First-principles data

We ran PBEsol on rhombohedral RbLiNb2S6 in R32, No. 155 and found that its heat of formation is -0.94 eV atom⁻¹.
When Sn3GeO4 in P21 (-2% biaxial strain in the (010) plane) is calculated with rev-vdW-DF2, the electron band mass is 0.35 m_0.
We ran r²SCAN on hexagonal Nb3Te4 in P63/m, No. 176 and found that its volume is 26.4 Å3/atom. When it is measured, the volume is 25.69 Å³/atom (diffraction).
When hexagonal YHf2Zr in P-6m2, No. 187 (pressurized to 1.5 GPa) is calculated with PET-MAD-S 1.6 (machine-learned potential), the volume is 24.1 Å3/atom.